AuCo (space group P4/mmm, No. 123) / DFT (PBEsol) / net magnetization: 0.88 Bohr magnetons per atom
CoRh(11-20) slab (space group R-3m, No. 166), thickness t = 6.6 Å / DFT (PBE) / net magnetization: 1.32 Bohr magnetons per atom
CdMnSeTe (space group R3m) / DFT (PBE) (remark: not the ground state) / net magnetization: 1.25 Bohr magnetons per atom
CrSn2(0001) slab (space group P6_422, No. 181), thickness t = 9.9 Å / DFT (PBEsol) / net magnetization: 1.02 Bohr magnetons per atom
Se4TaV(100) slab (space group Cmmm, No. 65), thickness t = 8.7 Å / DFT (PBEsol) / net magnetization: 0.29 Bohr magnetons per atom
Co3Fe (space group Pm-3m, No. 221) / DFT (PBEsol) / net magnetization: 1.86 Bohr magnetons per atom
Fe2Ni, (10-10)-oriented slab, ~10 Å slab cut parallel to {211} of the cubic parent structure, with Ru occupying the outermost Fe sites / RPBE / net magnetization: 1.49 Bohr magnetons per atom
B4Fe2Mo (space group Immm, No. 71) / DFT-LDA / net magnetization: 0.20 Bohr magnetons per atom
CoCu (space group P-6m2, No. 187) / DFT (PBE) / net magnetization: 0.83 Bohr magnetons per atom
Co2FeO4 (space group Fd-3m, No. 227) / DFT (PBE) / net magnetization: 0.57 Bohr magnetons per atom [experimental value: saturation moment per atom 0.14 μB (spinel, 0 K)]
CoFe(11-20) slab (space group R-3m, No. 166), thickness t = 7.5 Å / DFT (PBE) / net magnetization: 2.15 Bohr magnetons per atom
BrPV (space group P3m1, No. 156), 2D sheet, layer number N = 1 / DFT-LDA / net magnetization: 0.33 Bohr magnetons per atom
beta-cesium chromium trichloride(100) slab, thickness t = 6.2 Å / r2SCAN meta-GGA (remark: not the ground state) / net magnetization: 0.80 Bohr magnetons per atom
L10 NiFe (space group P4/mmm), (101) surface, 16.5 Å film / DFT (PBEsol) / net magnetization: 1.68 Bohr magnetons per atom
MnWO4 (space group P2/c), (001) surface, 10.0 Å film / PBE+U / net magnetization: 0.83 Bohr magnetons per atom
spinel CrCuS4Ti (space group Imma, No. 74) / DFT (PBEsol) / net magnetization: 0.41 Bohr magnetons per atom
Ru2FeSi (space group Fm-3m), (110) surface, 8.3 Å film / DFT (PBEsol) / net magnetization: 0.83 Bohr magnetons per atom
chromium(II) fluoride(001) slab (space group P2_1/c, No. 14), thickness t = 9.4 Å / DFT (PBE) / net magnetization: 1.33 Bohr magnetons per atom
Au4Mn(110) slab (space group I4/m, No. 87), thickness t = 9.1 Å / r2SCAN meta-GGA / net magnetization: 0.90 Bohr magnetons per atom
L12 Fe3Ni / DFT-LDA / net magnetization: 2.14 Bohr magnetons per atom
gadolinium antimonide(001) slab (space group Fm-3m, No. 225), thickness t = 12.2 Å / DFT-LDA / net magnetization: 3.50 Bohr magnetons per atom
MnSSe (space group P2/m, No. 10), 2D sheet, layer number N = 1 / DFT-LDA / net magnetization: 0.88 Bohr magnetons per atom
Ba2MnO3 (space group C2/c), (001) surface, 6.3 Å film / DFT (PBE) (remark: not the ground state) / net magnetization: 0.83 Bohr magnetons per atom
Br3Cl3V2, 2D sheet / HSE03 / net magnetization: 0.50 Bohr magnetons per atom
CoMnPd2(110) slab (space group Pmmm, No. 47), thickness t = 6.7 Å / DFT (PBE) / net magnetization: 1.65 Bohr magnetons per atom
CoFeNi (space group Imm2, No. 44) / DFT-LDA / net magnetization: 1.46 Bohr magnetons per atom [experimental value: Fe0.3333Co0.3333Ni0.3333 (alloy, Fm-3m): saturation moment per atom 1.7 μB (5 K, SQUID magnetometry)]
AlFeP2S6, 2D sheet / DFT (PBEsol) / net magnetization: 0.30 Bohr magnetons per atom
MnP2Se6Sn, 2D sheet / DFT-LDA / net magnetization: 0.50 Bohr magnetons per atom
hcp cobalt(0001) slab, thickness t = 18.1 Å / DFT (PBE) / net magnetization: 1.65 Bohr magnetons per atom
TiCrTe4 (space group C2/m), sheet, 2 layers / DFT-LDA / net magnetization: 0.42 Bohr magnetons per atom
CrTiZrN3 (space group Imm2) / r2SCAN meta-GGA / net magnetization: 0.38 Bohr magnetons per atom
CdNiSe2(11-20) slab (space group R3m, No. 160), thickness t = 6.1 Å / DFT (PBEsol) / net magnetization: 0.15 Bohr magnetons per atom